Simulation summary

mercuric selenide in P3₂21, -2.25% uniaxial deformation along [1-100], cell otherwise fixed | SevenNet-l3i5 (machine-learned potential) (remark: without LO-TO splitting) | highest zone-center phonon: 214 cm-1 [observed: unstrained HgSe (F-43m): highest zone-centre phonon 133 cm⁻¹ (90 K, Raman scattering)]
Cd₂HgZn₃S₆ in P3m1, ε_biax = +2% in the (10-10) plane | DFT-HSE06 | computed band gap: 1.70 eV
Rb₂NbSeBr₃F₂ in Fmm2 | DFT-r2SCAN | electron effective mass: 1.92 m_e
half-Heusler YNiSb | DFT-PBEsol | computed smallest direct gap: 1.265 eV
MoAu₆Zn in P4/mmm | DFT (LDA) (remark: doubtful: a missing or small moment may come from starting with too little spin, or none) | density of states within about 0.2 eV of the Fermi level: 0.991 states/eV per atom | largest spin moment on one atom: 0.000 μB
CuAu2AsTe4 in I-42m | DFT-r2SCAN | mean distance to the nearest neighbour: 2.617 Å | lattice constant a: 6.135 Å | lattice constant c: 12.46 Å | mean distance from the Te site to its 4 nearest neighbours: 2.672 Å
palladium dioxide in P6₃mc, ε_biax = +1.5% in the (0001) plane | HSE06+D3(BJ) | computed smallest direct gap: 2.844 eV
Hf₂CrN₃ in Immm, ε_biax = -0.75% in the (001) plane | MACE-MPA-0 (machine-learned potential) | lowest optical phonon at the zone centre (negative if imaginary): 108.8 cm⁻¹
Cu₃Sn₄ in C2/m, sheared by +1.12% between the [100] and [010] axes | DFT-HSE06 | density of states within about 0.2 eV of the Fermi level: 0.312 states/eV per atom | energy relative to the unstrained cell: 0.207 meV/atom | shear stress: 0.304 GPa
LiSrAs in P4/nmm | GAM (remark: doubtful) | hole mass (harmonic mean over directions): 0.285 m_e
W3Te4 in P63/m, +3% uniaxial strain along [1-100], other dimensions held | DFT-r2SCAN | density of states within about 0.4 eV of the Fermi level: 0.589 states/eV per atom | energy relative to the unstrained cell: 4.796 meV/atom | uniaxial stress, positive in tension: 1.908 GPa
Y₂VBiO₈ in I-4m2 | HSE06+BSE | binding energy of the lowest direct exciton: 1.099 eV | energy of the lowest bright exciton: 2.493 eV
NiIn₂ in P4/mmm | DFT-HSE06 | elastic constant C13: 63.31 GPa | elastic constant C33: 160.1 GPa | elastic constant C44: 29.98 GPa | Poisson's ratio (Hill average): 0.305 | longitudinal speed of sound in a polycrystal: 4.176 km/s | transverse speed of sound in a polycrystal: 2.213 km/s
TaNb₂Au₆ in R-3m | PBEsol+DMFT | largest lasting moment of a d shell in the paramagnet: 0.097 μB | largest instantaneous moment of a d shell: 1.765 μB | mass enhancement of the quasiparticles: 1.082
2H-gold, uniaxial strain ∥ [11-20]: -1% | DFT (LDA) | lowest optical phonon at the zone centre (negative if imaginary): 32.31 cm⁻¹
CrTiSi₃C₅ in P3m1 | DFT-PBEsol | volume: 11.0 Å³/atom
AuInSb2 in P4mm | DFT-r2SCAN | density of states within about 0.2 eV of the Fermi level: 0.465 states/eV per atom
NaCaLaF₆ in P3 | DFT-r2SCAN | lowest optical phonon at the zone centre (negative if imaginary): 93.78 cm⁻¹ | mean electronic relative permittivity: 2.355 | long-wavelength refractive index (mean over directions): 1.534 | birefringence (extraordinary less ordinary index): 0.025
In₃Al₂P₄Sb in R3m, using the In₃Ga₂P₄Sb cell parameters | DFT-r2SCAN (remark: without LO-TO splitting) | highest zone-center phonon: 432 cm-1
MgLuZn in P-62m | rMS-RPBEl | density of states within about 0.2 eV of the Fermi level: 0.637 states/eV per atom
ScGa3Al2 in P-3m1 | DFT-PBEsol | transverse speed of sound in a polycrystal: 2.997 km/s | elastic Debye temperature: 386.0 K
YScInN₃ in P3m1, ε_biax = -1% in the (0001) plane | PET-OMAD-S (machine-learned potential) | volume: 12.5 Å³/atom
silver orthophosphate in R3c | RS-DDH | computed band gap: 2.67 eV
HfNb₂C₂ in R-3m | DFT-PBEsol (remark: without LO-TO splitting) | highest zone-center phonon: 640 cm-1